DFT results

K$_3$Cu$_4$Se$_4$ in #187 by r²SCAN+rVV10 => ΔH$_f$ -0.67 eV per atom
La$_2$Zr$_2$O$_7$ in #227 by r2SCAN => ΔH$_f$ -3.80 eV per atom [observed: formation enthalpy = -4102 kJ/mol, or -3.865 eV/atom (powder, 298 K, high-temperature oxide melt drop solution calorimetry)]
ZrRu$_2$C in #166 by r2SCAN => volume 14.1 Å^3/atom
TiSe3 in Pmmn, temperature: 600, doping: 21 by r2SCAN => conductivity effective mass m*$_c$ at 600 K for an electron concentration of 10²¹ cm⁻³ 0.54 m0, n-type Fermi surface complexity factor N$_v$*K* (10²¹ cm⁻³, 600 K) 11.7, maximum n-type power factor along the best axis at 600 K (τ = 10 fs) 276.1 μW/(cm K²), conductivity mass for p-type doping of 10²¹ cm⁻³ at 600 K 0.96 m0, complexity factor N$_v$*K* for p-type doping of 10²¹ carriers/cm³ at 600 K 1.7, maximum p-type power factor along the best axis at 600 K (τ = 10 fs) 49.9 μW/(cm K²)